First-principles data

Formula	Symmetry	Case	Functional	Remark	Result	measured
Al2BiLaO6	Imm2, #44	+3% uniaxial strain along [100]	SevenNet-0 (machine-learned potential)	-	lowest ω_opt(Γ) (< 0 if imaginary) -37.13 cm-1	-
Zn6AuPdIr4	I4/mmm, #139	-	DFT (r2SCAN)	without LO-TO splitting	highest phonon wavenumber at q = 0 (without LO–TO splitting) 236 cm-1	-
NbInO3	R3m, #160	-	hybrid DFT (HSE06)	without LO-TO splitting	highest phonon wavenumber at q = 0 (without LO–TO splitting) 641 cm-1	-
scheelite zirconium orthogermanate	-	+3% biaxial strain in the (001) plane	DFT (r2SCAN)	without LO-TO splitting	highest phonon wavenumber at q = 0 (without LO–TO splitting) 748 cm-1	unstrained ZrGeO4 (I41/a): highest zone-centre phonon = 802 cm⁻¹ (powder, Raman spectroscopy)
NbScS4	P2/c, #13	-	PET-MAD-S 1.6 (machine-learned potential)	-	arithmetic mean of the Voigt and Reuss shear moduli 29.21 GPa; Hill-averaged Young's modulus 78.26 GPa; ν_H 0.339; v_L (polycrystal) 5.740 km s⁻¹; transverse elastic wave velocity in the polycrystal 2.830 km s⁻¹; Debye characteristic temperature from elastic data 347.4 K	-
Hf2ZrS2Se4	C2, #5	-	BEEF-vdW	doubtful	electron band mass 0.58 m0	-
CsAcF4	P4/mmm	+3% uniaxial strain along [001]	HSE06+BSE	-	589 nm refractive index with excitonic contributions included 1.598	-
rock-salt magnesium selenide	Fm-3m, #225	-	HSE06+D3	-	calculated band gap E_g 2.68 eV	MgSe (zinc blende, F-43m): band gap = 4.05 eV (300 K)
BaZnAsF	P4/nmm	-	DFT (LDA)	without LO-TO splitting	highest phonon wavenumber at q = 0 (without LO–TO splitting) 286 cm-1	-
dilithium peroxide	P-6m2, #187	-	PET-OMat-S (machine-learned potential)	-	cell volume per atom 8.5 Å3/atom	LiO (P63/mmc): volume = 8.47 Å³/atom (diffraction)
MgBa2	I4/mmm, #139	-	vdW-DF2	without LO-TO splitting	highest phonon wavenumber at q = 0 (without LO–TO splitting) 140 cm-1	-
Sn2CdAs2	R-3m, #166	+3% shear strain between [11-20] and [1-100]	DFT (r2SCAN)	-	lowest ω_opt(Γ) (< 0 if imaginary) 58.29 cm-1	-
AlScCO	R-3m, #166	-	B3PW91	-	calculated smallest direct gap 2.726 eV	-
NiAu4Ag	P4/mmm	+3% shear strain between [100] and [001]	MACE-MPA-0 (machine-learned potential)	without LO-TO splitting	highest phonon wavenumber at q = 0 (without LO–TO splitting) 180 cm-1	-
GaNi4Sc	Cmmm, #65	-	DFT (PBEsol)	-	density of electronic states g(E) within roughly 0.2 eV on either side of the Fermi level 0.609 states/eV per atom; arithmetic mean of the Voigt and Reuss shear moduli 78.03 GPa; Hill-averaged Young's modulus 203.0 GPa; ν_H 0.300; v_L (polycrystal) 6.034 km s⁻¹; transverse elastic wave velocity in the polycrystal 3.222 km s⁻¹	-
ordered W0.5Mo0.5Pt	I4/mmm, #139	-	PBEsol+DMFT	-	largest long-lived d-shell local moment in the paramagnetic state 0.121 μB; max. d-shell μ_inst 1.742 μB; quasiparticle mass renormalisation 1.050	-
NaHClBr	Cm	+0.75% biaxial strain in the (100) plane	DFT (PBEsol)	-	strain energy 0.073 meV/atom; half-trace of the in-plane stress tensor (compression negative) 0.069 GPa	-
PdTlRbF3Br	Pm, #6	-1% biaxial strain in the (001) plane	vdW-DF	-	strain energy 0.620 meV/atom; half-trace of the in-plane stress tensor (compression negative) -0.415 GPa	-
ZnMgBa6Se8	R32, #155	-	r2SCAN+rVV10	-	calculated band gap E_g 2.10 eV	-
AgMgRbTe2	I-4m2, #119	+0.5% uniaxial strain along [001]	DFT (r2SCAN)	-	mean transverse strain ε_trans -0.099 %	-
CuIr4	I4/m, #87	-	DFT (PBEsol)	-	bulk modulus B 338 GPa	-
SnLiAs	R-3m, #166	-	DFT (r2SCAN)	-	lowest ω_opt(Γ) (< 0 if imaginary) 57.81 cm-1	-
TlRbI2O6	Pm, #6	-	BLYP	-	electron band mass 0.65 m0	-
LiNO2	Imm2, #44	-	MGGAC	-	calculated band gap E_g 2.65 eV	-
Si3GeSn2	I-4m2, #119	+2% biaxial strain in the (001) plane	DFT (r2SCAN)	-	strain energy 7.283 meV/atom; half-trace of the in-plane stress tensor (compression negative) 2.310 GPa	-
tricopper nitride	P6_322, #182	-	DFT (r2SCAN)	-	a-axis length 4.761 Å; lattice parameter c 4.408 Å; mass density 7.856 g/cm3; nearest-neighbor distance averaged over all atoms 1.974 Å	Cu3N (Pm-3m): density = 5.84 g/cm³ (298 K)
CuGa3P2Se2	P-4m2	on the lattice of CuAl3P2Se2	hybrid DFT (HSE06)	-	calculated smallest direct gap 1.586 eV	-
MoNiO3	R-3, #148	-	DFT (r2SCAN)	-	lowest ω_opt(Γ) (< 0 if imaginary) -225.7 cm-1	-
Al3Zn	I4/mmm, #139	-	DFT (PBEsol)	-	bulk modulus B 83 GPa	-
MoWSiGe3	Cm, #8	-	hybrid DFT (HSE06)	-	lowest ω_opt(Γ) (< 0 if imaginary) 126.0 cm-1	-
CsGeSbI6	P312, #149	-	DFT (r2SCAN)	-	cell volume per atom 50.7 Å3/atom	-
SnMg2SiN4	I-42m, #121	at 10 GPa	DFT (r2SCAN)	-	lowest ω_opt(Γ) (< 0 if imaginary) 210.3 cm-1; orientation-averaged phonon thermal conductivity at 300 K 60.62 W/m·K; phonon thermal conductivity perpendicular to the c-axis at 300 K 65.31 W/m·K; κ_L,c(300 K) 51.23 W/m·K; direction-averaged lattice contribution to the thermal conductivity at 300 K with every element isotopically pure 68.48 W/m·K	-